Calculated properties

Experiment gives Hg3Mg5 (P63/mcm) a volume of 21.90 Å³/atom (diffraction). At the MACE-MPA-0 (machine-learned potential) level, Hg3Mg5 (space group Cmmm) shows a V/N of 21.5 Å³/atom.
According to r2SCAN+D3(BJ), ScCuP2Se6 (space group P-31c) (on the lattice of ScAgP2Se6) has a mean nearest-neighbour distance of 2.307 angstrom and an average nearest-neighbor distance at the 6-coordinate Cu site of 2.728 angstrom.
At the PET-OMAD-S (machine-learned potential) level, LaPdSiZn2 (space group Imm2) (remark: doubtful: it relaxed to a cell whose proportions differ from the given one's by over 8%; without LO-TO splitting) shows a highest-frequency Γ mode without LO–TO splitting of 300 cm^-1.
According to PBEsol, Au3Mg4Sb (space group I4/mmm) has a mean density of states in a window of roughly ±0.2 eV centred on E_F of 0.252 states/eV per atom, a G_H of 26.33 GPa, a VRH-averaged elastic modulus E of 70.90 GPa, an elastic tensor component C11 of 119.3 GPa, an elastic tensor component C12 of 48.07 GPa and an elastic tensor component C13 of 62.26 GPa.
At the r2SCAN level, PtAg6 (space group R-3m) (at 10 GPa) shows a computed E_g of 0.00 eV.
According to TPSS, CdPb6SnTe8 (space group P2/m) has a computed direct gap E_g,dir of 0.643 eV.
At the sX-LDA level, HfNi2Si2 (space group I4/mmm) (+1% uniaxial strain along [110]) shows a computed E_g of 0.00 eV.
According to HSE06, Ti8Si2C3N (space group Cm) has a mean density of states in a window of roughly ±0.4 eV centred on E_F of 0.322 states/eV per atom.
At the r2SCAN level, GeHfIrLi (space group F-43m) shows an effective mass of electrons of 0.43 m0.
At the PBEsol+DMFT level, AlCCrNi2 (space group P4/mmm) shows a max. long-lived d moment (PM state) of 0.910 μB, a largest instantaneous d-shell moment m_inst of 2.080 μB and a quasiparticle mass renormalization of 2.089.
According to HSE06, Ba3CoCu2La6 (space group P-31m) (P-31m atomic arrangement with 33% mixed pairs) has a computed E_g of 0.00 eV.
At the SCAN+rVV10 level, Ga2Y3Zn (space group I4/mmm) shows a mean density of states in a window of roughly ±0.4 eV centred on E_F of 0.550 states/eV per atom.
At the r2SCAN level, CuSb2Sn (space group I-42d) (at a pressure of 4.5 GPa) shows a unit-cell parameter a of 6.048 angstrom, a c-axis length of 12.04 angstrom, a density of 6.423 g/cm^3, a mean nearest-neighbour distance of 2.544 angstrom, a smallest first-neighbour distance of antimony of 2.463 angstrom and a distance from antimony to the furthest atom in its first coordination sphere of 2.463 angstrom.
Experimentally, SrIn2O4 (Pnma) has a volume of 13.10 Å³/atom (diffraction). According to r2SCAN+rVV10, SrIn2O4 (space group R-3m) has a V/N of 15.8 Å³/atom.
At the r2SCAN level, Li2Na2O2S2Ti (space group C2/m) (at a pressure of 12 GPa) shows a median photon energy hν for optical transitions of 4.766 eV.
According to WC, FePt2Pd (space group Pmmm) (on the lattice of FePt2Ni) has a magnetic moment per atom of 0.86 μ_B/atom.